Crystal & Space group & lab value & Method & High-frequency dielectric constant & Refractive index & Birefringence magnitude & Normal-incidence reflectivity from ε$_{∞}$ & Electronic polarizability volume [Å³ per formula unit] \\
\hline
LiClO$_{4}$·3H$_{2}$O & P6$_{3}$mc, No. 186 & refractive index = 1.447 (powder, at 589 nm, along c, grain immersion in white light) & HSE06 hybrid DFT & 2.22 & 1.49 & 0.048 & 0.039 & 9.00 \\